Simulation summary

| Crystal | Space group | System | observed | Method | Remark | E_form [eV per atom] |
|---|---|---|---|---|---|---|
| HfTaW2O8 (hafnium tantalum tungsten oxide) | C2/m, monoclinic | - | - | DFT (PBEsol) | - | -2.43 |
| intermetallic Pd5CuSn4 | P4/mmm, tetragonal | - | - | SG4 | doubtful: it includes the strain energy of another functional's geometry | -0.42 |
| Ru2NdCP | Cmcm, orthorhombic | - | - | SevenNet-0 (machine-learned potential) | - | -0.67 |
| intermetallic W2Mo2Ni | P1, triclinic | - | - | DFT (PBEsol) | doubtful: it relaxed to a cell whose proportions differ from the given one's by over 8% | 0.18 |
| intermetallic CoAu2In2 | P-3m1, trigonal | - | - | DFT (r2SCAN) | - | -0.01 |
| In2PdHg2Cl8 (indium palladium mercury chloride) | C2/m, monoclinic | - | - | DFT (LDA) | doubtful: it includes the strain energy of another functional's geometry | -0.91 |
| intermetallic Y4Cu2ZnGa | R-3m, rhombohedral | - | - | DFT (LDA) | doubtful: it includes the strain energy of another functional's geometry | -0.33 |
| Ba2PtPdSi4 (barium platinum palladium silicide) | Amm2, orthorhombic | - | - | MS-B86bl | doubtful: it includes the strain energy of another functional's geometry | -0.63 |
| Sb4As2SeS2 | P1 | P1 order | - | PET-OMAD-S (machine-learned potential) | - | -0.09 |
| Sr2MgHgAs4 (strontium magnesium mercury arsenide) | I-4m2, tetragonal | - | - | DFT (r2SCAN) | - | -0.79 |
| Ta2W3Nb2 | R-3m | - | - | optB88-vdW | doubtful: it includes the strain energy of another functional's geometry | -0.04 |
| intermetallic Hf2Zn3Al3 | Pmmm, orthorhombic | - | Hf2Zn3Al3 (alloy, Pm-3m): formation enthalpy = -360.8 kJ/mol (300 K, direct drop calorimetry) | hybrid DFT (HSE06) | doubtful: it includes the strain energy of another functional's geometry | -0.39 |
| InHO | P-1, triclinic | - | - | RPA@r2SCAN | doubtful: it includes the strain energy of another functional's geometry | -0.82 |
| intermetallic HfFeCd4 | F-43m, cubic | - | - | mBEEF | not the ground state | 0.33 |
| zircon-type ZrSiO4 | - | - | formation enthalpy = -2033.4 kJ/mol (zircon, 298 K) | DFT (PBEsol) | - | -3.26 |
| HfTa3C4 | C2/m | - | - | WC | doubtful: it includes the strain energy of another functional's geometry | -0.79 |
| AsInS2 | R3m, rhombohedral | - | - | DFT (PBEsol) | - | -0.18 |
| intermetallic Fe3Mn | P2/m, monoclinic | - | - | RPA@PBEsol | doubtful: it includes the strain energy of another functional's geometry | 0.05 |
| AgLaO2 | R-3m | - | - | SevenNet-0 (machine-learned potential) | - | -2.24 |
| intermetallic Co3Fe2Pt | P3m1, trigonal | - | - | DFT (PBEsol) | - | 0.07 |
| TiV3In2Ge2 (titanium vanadium indium germanide) | P3m1, trigonal | - | - | hybrid DFT (HSE06) | - | 0.08 |
| Ta2Hf3CrN6 | C2/m | - | - | DFT (LDA) | doubtful: it includes the strain energy of another functional's geometry | -1.64 |
| intermetallic TiMoNiAl5 | P2, monoclinic | - | - | DFT (PBEsol) | - | -0.33 |
| intermetallic V3Co2 | C2/c, monoclinic | - | - | DFT (PBEsol) | - | -0.06 |
| Pb3CdSSe3 | Immm, orthorhombic | Imm2 order with 42% unlike pairs | - | DFT (PBEsol) | - | -0.50 |
| InB2 | P6/mmm | - | - | DFT (LDA) | - | 0.49 |
| intermetallic Cr5Co | Cmmm, orthorhombic | - | - | DFT (r2SCAN) | doubtful | 0.08 |
| Pd3InSn2Sb6 (palladium indium tin antimonide) | R-3, rhombohedral | - | - | r2SCAN+rVV10 | doubtful: it includes the strain energy of another functional's geometry | -0.22 |
| Au2BeGeO4 | I-4, tetragonal | - | - | DFT (PBEsol) | - | -1.01 |
| Hf2TiRuO8 (hafnium titanium ruthenium oxide) | C2/m, monoclinic | - | - | DFT (PBEsol) | - | -2.78 |
| YScGa2O6 (yttrium scandium gallium oxide) | P-3, trigonal | - | - | DFT (r2SCAN) | - | -3.02 |
| Y3Ni4As4 (yttrium nickel arsenide) | Immm, orthorhombic | - | - | DFT (PBEsol) | - | -1.00 |